{"formula": "Cu₂ZnGeS₂Se₂", "sg": "Fmm2, no. 42", "case": "Ga(Ge), doped with 12.5% gallium", "xc": "HSE06", "calculated widest DOS gap near the Fermi level EF [eV]": 1.138, "calculated energy gap between occupied and unoccupied states [eV]": 0.000, "experiment": "Cu2ZnGeS2Se2 (alloy, I-4): band gap 1.69 eV (film, external quantum efficiency edge)"}
{"formula": "Ir₃Si₂", "sg": "P3̄m1, no. 164", "case": "(112̄0) surface, 7.9 Å thick layer", "xc": "r2SCAN", "average nearest-neighbor distance ⟨dNN⟩ [Å]": 2.373, "slab thickness d between the centres of the outermost atoms [Å]": 6.053, "minimum atomic pair distance r_min [Å]": 2.352}
{"formula": "Cd3Zn3S4Se2", "sg": "P1", "case": "neutral Se-on-S antisite (site 1 of 2), 36-atom cell", "xc": "PBEsol", "calculated widest DOS gap near the Fermi level EF [eV]": 1.121, "calculated energy gap between occupied and unoccupied states [eV]": 1.121}
{"formula": "B₅P₂AsBiSb", "sg": "P1, no. 1", "xc": "HSE03", "compression modulus [GPa]": 133}
{"formula": "In5N3P2", "sg": "R3m", "xc": "r2SCAN", "mean density of states in a window of roughly ±0.4 eV centred on EF [states/eV per atom]": 0.075}
{"formula": "Sb₃Te₂", "sg": "R3̄m, no. 166", "xc": "PBEsol", "mean density of states in a window of roughly ±0.4 eV centred on EF [states/eV per atom]": 0.507}
{"formula": "Co₂Pt", "sg": "C2/m, no. 12", "case": "(100) surface, 15.4 Å thick layer", "xc": "PBEsol", "magnetization M [μ_B/atom]": 1.32}
{"formula": "Ca₈AuBi₅", "sg": "I4̄, no. 82", "xc": "r2SCAN", "calculated widest DOS gap near the Fermi level EF [eV]": 0.752, "calculated energy gap between occupied and unoccupied states [eV]": 0.752}
{"formula": "LaCuZnGa₂", "sg": "I4̄m2, no. 119", "case": "(100) surface, 4.3 Å thick layer", "xc": "r2SCAN", "mean density of states in a window of roughly ±0.2 eV centred on EF [states/eV per atom]": 0.792}
{"formula": "Hf₈Al₃GaS₂", "sg": "P1, no. 1", "xc": "r2SCAN", "formation energy per atom [eV atom⁻¹]": -0.73}
{"formula": "CaNbB4", "sg": "P6/mmm", "case": "(11-20) surface, 7.7 Å film", "xc": "r2SCAN+D3(BJ)", "mean density of states in a window of roughly ±0.2 eV centred on EF [states/eV per atom]": 0.367}
{"formula": "AgSn₄Se₅", "sg": "I4/m, no. 87", "xc": "r2SCAN", "mean density of states in a window of roughly ±0.2 eV centred on EF [states/eV per atom]": 0.299}